Calculated properties

GGA-PBEsol gives B8 Fe1 V1 (#10) a volume of 7.3 Å³/atom. PET-OMAD-S (machine-learned potential) predicts that ordered Ga0.5Al0.5N (#156) (P3m1-ordered, unlike-pair fraction 25%) has a volume of 10.9 Å³/atom. GGA-PBEsol predicts that ordered In0.5Ga0.5N (#8) has a lattice constant a of 12.42 Å, a lattice constant b of 3.340 Å, a lattice constant c of 7.943 Å, a density of 6.651 g/cm³, a mean distance to the nearest neighbour of 1.995 Å and a β of the conventional cell of 105.0 °. r²SCAN predicts that Fe (#225) (remark: doubtful) has a volume of 12.2 Å³/atom. In the lab, it shows a volume of 11.58 Å³/atom (diffraction).